{"compound": "intermetallic Y2CuIn", "space_group": "No. 225", "method": "PET-OMAD-S (machine-learned potential)", "volume [Å³/atom]": 23.3}
{"compound": "rhombohedral BaBiO3", "lab value": "volume = 16.52 Å³/atom (diffraction)", "method": "DFT (LDA)", "volume [Å³/atom]": 16.3}
{"compound": "LaAg2GeSi", "space_group": "No. 107", "system": "(001)-plane biaxial strain: +1.2%", "method": "SevenNet-0 (machine-learned potential)", "volume [Å³/atom]": 20.8}
{"compound": "tungsten vanadium telluride (WVTe4)", "space_group": "No. 160", "method": "r2SCAN+rVV10", "volume [Å³/atom]": 26.0}
{"compound": "Cu2HgSiSeTe3", "space_group": "Cm", "system": "-3.6% uniaxial strain along [100]", "method": "DFT-PBEsol", "volume [Å³/atom]": 25.6}
{"compound": "B2 NiMn", "lab value": "volume = 13.23 Å³/atom (diffraction)", "method": "hybrid DFT (HSE06)", "volume [Å³/atom]": 13.0}
{"compound": "cesium potassium indium chloride (CsK2InCl4)", "space_group": "No. 10", "method": "DFT-PBEsol", "volume [Å³/atom]": 33.1}
{"compound": "ordered Si0.5Sn0.5", "space_group": "No. 186", "system": "under an applied pressure of 1 GPa", "method": "LAK", "volume [Å³/atom]": 28.0}
{"compound": "Ag2GeSSe2", "space_group": "Cmc21", "method": "DFT (r2SCAN)", "volume [Å³/atom]": 24.4}
{"compound": "barium silicide (BaSi2)", "space_group": "No. 12", "lab value": "BaSi2 (P-3m1): volume = 25.20 Å³/atom (diffraction)", "method": "vdW-DF-C09", "volume [Å³/atom]": 24.9}
{"compound": "LaTaN2Te", "space_group": "P4mm", "method": "DFT-PBEsol", "volume [Å³/atom]": 20.3}
{"compound": "NbAsS", "space_group": "No. 71", "system": "+1.5% axial strain in the [001] direction", "method": "SevenNet-0 (machine-learned potential)", "volume [Å³/atom]": 17.8}
{"compound": "intermetallic Mg2ScCu", "space_group": "No. 99", "method": "DFT-PBEsol", "volume [Å³/atom]": 19.3}
{"compound": "intermetallic Cd2Zr2Zn", "space_group": "No. 139", "method": "N12", "volume [Å³/atom]": 19.7}
{"compound": "anatase TiO2", "lab value": "volume = 12.01 Å³/atom (diffraction)", "method": "hybrid DFT (HSE06)", "volume [Å³/atom]": 11.3}
{"compound": "V2Ag5Au3", "space_group": "Amm2", "method": "BEEF-vdW", "volume [Å³/atom]": 17.9}
{"compound": "intermetallic AuAl", "space_group": "No. 187", "method": "DFT (r2SCAN)", "volume [Å³/atom]": 18.6}
{"compound": "KNaMgTe2", "space_group": "I-4m2", "method": "PET-OMat-S (machine-learned potential)", "volume [Å³/atom]": 34.9}
{"compound": "intermetallic Ba2Au", "space_group": "No. 139", "method": "DFT (r2SCAN)", "volume [Å³/atom]": 41.9}
{"compound": "intermetallic LaZrCo2Sn2", "space_group": "No. 164", "method": "hybrid DFT (HSE06)", "volume [Å³/atom]": 20.8}
{"compound": "vanadium tin iodide (VSn2I6)", "space_group": "No. 12", "method": "rVV10", "volume [Å³/atom]": 38.8}
{"compound": "BiPTe2IBr", "space_group": "No. 6", "method": "r2SCAN+D3(BJ)", "volume [Å³/atom]": 33.4}
{"compound": "ZnPS3", "space_group": "C2/m", "method": "DFT (LDA)", "volume [Å³/atom]": 18.6}
{"compound": "intermetallic TaAl", "space_group": "No. 11", "method": "DFT (r2SCAN)", "volume [Å³/atom]": 16.6}